With HSE06 hybrid DFT, we obtain for MgBeSe₂ [I4̄2d] a calculated lowest direct bandgap of 3.65 eV.
With r2SCAN meta-GGA, we obtain for orthorhombic SmMnO₃ a crystallographic density Dx of 7.19 g cm⁻³ and an energy relative to competing phases of -52 meV per atom.
With r2SCAN meta-GGA, we obtain for Ba₅Y₃Se₈ [R3̄m] a formation enthalpy of -2.2 eV atom⁻¹.
With r²SCAN+rVV10, we obtain for the (011) facet of C₆H₁₄N₄ [P2₁/c] a surface energy γ of 0.1 J/m^2.
Calculations on SiSe [Cmc2₁] with r²SCAN+rVV10 yield a shear modulus of elasticity of 21 GPa and a Young's modulus E of 51 GPa.
Calculations on CdNi2O4 [I41/amd] with r²SCAN+U yield a crystallographic density Dx of 6.35 g cm⁻³ and an energy relative to competing phases of 29 meV per atom.
Calculations on the (101̄) facet of Sc₅O₆ [C2/m] with r2SCAN meta-GGA yield a surface energy γ of 1.1 J/m^2.
With PBEsol+DMFT at 600 K, we obtain for SrNi4O8 [R-3m] a DMFT fractional weight of one magnetic ion species in the states at the poorer gap edge of 0.00 %.
With HSE06 hybrid DFT, we obtain for alpha-Y₂TiO₅ a formation enthalpy of -3.6 eV atom⁻¹.
With r2SCAN meta-GGA, we obtain for YRhGa [Pnma] an average volume per atom of 19 Å³ per atom.
Calculations on Mo₄O₁₁ [Pmc2₁] with r²SCAN+U yield a calculated band-gap energy of 0.0 eV.
Calculations on In₂O(PO₄) [P1̄] with r2SCAN meta-GGA yield a calculated lowest direct bandgap of 2.97 eV.
With r²SCAN+rVV10, we obtain for 1T-VSe₂ [P3̄m1] a calculated band-gap energy of 0.0 eV.
Calculations on the (310) surface of Cd4ZnSe5 [Cmc21] with r²SCAN+rVV10 yield a surface energy γ of 0.5 J/m^2.
With r²SCAN+rVV10, we obtain for ScInSe₂ [R3̄m] a formation enthalpy of -1.4 eV atom⁻¹.
With HSE06 hybrid DFT, we obtain for wurtz-kesterite Cu₂ZnSiS₄ an average volume per atom of 18 Å³ per atom. In experiments on Cu2ZnSiS4 (Pmn21), the volume is 18.26 Å³/atom (296 K, diffraction).
With r²SCAN+DMFT at 600 K with U = 4.2 eV, paramagnetic, we obtain for MgMo₂O₄ [Fd3̄m] (u: 4.2, double counting: following, bands: r2scan, kelvin: 600) a maximum single-axis long-lived local moment of the paramagnetic phase from DMFT of 2.55 μB and a max. local √⟨m_z²⟩ (DMFT) of 2.76 μB.
Calculations on Sr₄NiTaO₈ [Cmmm] with r²SCAN+U yield a B0 of 128 GPa.
With r2SCAN meta-GGA, we obtain for Ta₂CrOs [Fm3̄m] an average volume per atom of 15 Å³ per atom.
With r2SCAN meta-GGA, we obtain for MgTeO₄ [P2/c] a shear modulus of elasticity of 85 GPa and a Young's modulus E of 213 GPa.
With r2SCAN meta-GGA, we obtain for the (100) facet of monoclinic NiP₂ (non-spin-polarized) an electron work function of 5.0 eV.
With r²SCAN+rVV10, we obtain for CdBe₄Te₅ [I4̄m2] an average volume per atom of 25 Å³ per atom.
With r2SCAN meta-GGA, we obtain for the (110) facet of YPt₂Zn₄ [P4₂/mnm] a surface energy γ of 1.2 J/m^2.
With r2SCAN meta-GGA, we obtain for B2 PdAl [Pm-3m] a formation enthalpy of -0.9 eV atom⁻¹. As measured, PdAl (phase not stated) has a formation enthalpy of -39 kcal/mol (298 K).
Calculations on the (201̄) facet of Ga₄SnO₈ [C2/m] with r2SCAN meta-GGA yield a valence band maximum below the vacuum level of 8.1 eV.
Calculations on CaCo2Ge2 [I4/mmm] with the RPA on formation and cohesion (on r²SCAN's orbitals) (remark: from ferromagnetic hcp Co) yield a ΔEf^RPA of -0.41 eV atom⁻¹.
Calculations on PdPt2Zn8 [Immm] with PBEsol+DMFT at 600 K with a fixed double counting yield a magnetic-ion PDOS normalized to the total DOS at the poorer DMFT gap edge (0 when the gap is absent or determined by a wide band) of 0.00 %.
Calculations on Al₃CrO₆ [R3] (start: HSE06) with G0W0 from HSE06 yield a G0W0 quasiparticle band gap with an HSE06 starting point of 6.77 eV, a smallest same-spin direct gap from G0W0 on top of HSE06 of 6.81 eV, an exchange splitting of the conduction band minimum from G0W0 on top of HSE06 of 0.07 eV and a splitting between majority- and minority-spin valence band edges in HSE06-based G0W0 of 1.46 eV.
Calculations on Mn₂CoIn [Imm2] with r2SCAN meta-GGA yield a maximum local magnetic moment of 3.81 μB, a net magnetization of 0.00 T, a magnitude of the spin polarisation P at the Fermi energy of 0.00 % and an energy gain of the FM state over the most stable alternative spin configuration of -73 meV per magnetic atom. When Mn2CoIn (F-43m) is measured, the saturation moment per atom is 0.475 μB (polycrystal, 5 K, SQUID).
Calculations on GdNi₃ [R3̄m] with r2SCAN meta-GGA yield a formation enthalpy of -0.3 eV atom⁻¹.
With r2SCAN meta-GGA, we obtain for the (202̄1) facet of Mg₁₄ZnGa [P6̄m2] a surface energy γ of 0.7 J/m^2.
With r2SCAN meta-GGA, we obtain for Ba₃SiI₂ [Fddd] a B0 of 20 GPa.